Simulation summary

At the GW (G0W0@r²SCAN) level, 4H-AlN (#186) shows a computed band gap E$_{g}$ of 6.11 eV. Measurements on AlN (4H, P63mc) find a band gap of 5.9 eV (film, 298 K, approximate value, epitaxial layer on 4H-SiC, reflectance spectra).
At the r2SCAN level, CsBa5Ta4Nb2O18 (P-6m2) shows a computed band gap E$_{g}$ of 0.00 eV.
At the HSE06 level, AsGd$_{3}$O$_{3}$ (#12) shows a computed band gap E$_{g}$ of 1.83 eV.
According to TASK, CaLu$_{2}$O$_{4}$ (#227) has a computed band gap E$_{g}$ of 5.88 eV.
At the DD-RSH-CAM level, BeO$_{3}$Si (#39) shows a computed band gap E$_{g}$ of 10.34 eV.
According to HSE06, Na3MgHgSbO6 (C2) has a computed band gap E$_{g}$ of 2.89 eV.
According to r2SCAN, Ca$_{4}$Si$_{7}$Zn (#187) has a computed band gap E$_{g}$ of 0.00 eV.
At the DD-RSH-CAM level, C2H2B3N3 (R3m) shows a computed band gap E$_{g}$ of 5.57 eV.
According to HSE06, HfO$_{8}$W$_{2}$ (#15) has a computed band gap E$_{g}$ of 4.37 eV.
According to HSE06, BaB6O4N4 (Pmna) (no spin) has a computed band gap E$_{g}$ of 4.74 eV.
At the vdW-DF-cx level, AlCY (#63) shows a computed band gap E$_{g}$ of 0.00 eV.
At the HSE06 level, BCuS$_{2}$ (#161) shows a computed band gap E$_{g}$ of 2.29 eV. Experimentally, BCuS2 (I-42d) has an optical gap of 3.61 eV (at an unstated temperature, by diffuse reflectance, on a powder).
According to HSE06, chalcopyrite BeGeN$_{2}$ has a computed band gap E$_{g}$ of 4.46 eV. Measurements on BeGeN2 (Pmc21) find a band gap of 4.9 eV (powder, diffuse reflectance).
At the r2SCAN level, O$_{3}$SiTl$_{2}$ (#36) shows a computed band gap E$_{g}$ of 2.89 eV.
According to HSE06, Ag$_{3}$Cd$_{3}$Ga$_{11}$Te$_{20}$ (#146) has a computed band gap E$_{g}$ of 1.66 eV.
According to DD-RSH-CAM with spin-orbit coupling, wurtzite-stannite Cu$_{2}$MgSe$_{4}$Si has a computed band gap E$_{g}$ of 2.71 eV.
At the r2SCAN level, Be$_{15}$O$_{16}$Zn (#156) shows a computed band gap E$_{g}$ of 2.49 eV.
According to HSE06, Cd$_{2}$HgS$_{2}$Se (#156) has a computed band gap E$_{g}$ of 0.92 eV.
At the r2SCAN level, C$_{3}$Hf$_{2}$Zr (#164) shows a computed band gap E$_{g}$ of 0.00 eV.
According to r2SCAN, LiO$_{2}$Sb (#15) has a computed band gap E$_{g}$ of 2.61 eV.
At the r2SCAN level, AsFe$_{2}$Mn$_{2}$Se$_{2}$ (#11) shows a computed band gap E$_{g}$ of 0.00 eV.
At the HSE06 level, F$_{2}$V (#136) shows a computed band gap E$_{g}$ of 3.61 eV.
At the HSE06 level, Al$_{5}$In$_{3}$O$_{12}$ (#230) shows a computed band gap E$_{g}$ of 4.22 eV.
At the HSE06+D3 level, CuCdAuSiTe4 (Pc) shows a computed band gap E$_{g}$ of 1.16 eV.
At the HSE06 level, PdS$_{2}$Zr (#156) shows a computed band gap E$_{g}$ of 1.09 eV.
According to GW (G0W0@r²SCAN), CsMg5ZnAl5Te14 (P1) (start: r²SCAN) has a computed band gap E$_{g}$ of 3.59 eV.
According to HSE06, ClH$_{3}$INSn (#2) has a computed band gap E$_{g}$ of 3.54 eV.
According to r²SCAN+U, Hf7Ti2O9 (P-62m) has a computed band gap E$_{g}$ of 0.00 eV.
According to HSE06, RaIn4S7 (Pc) has a computed band gap E$_{g}$ of 2.68 eV.
According to rev-vdW-DF2, HRe$_{3}$ (#71) has a computed band gap E$_{g}$ of 0.00 eV.
According to HSE06, HfO$_{5}$Y$_{2}$ (#63) has a computed band gap E$_{g}$ of 5.79 eV.
According to DD-RSH-CAM with spin-orbit coupling, Be$_{2}$Se$_{3}$Zn (#119) has a computed band gap E$_{g}$ of 3.75 eV.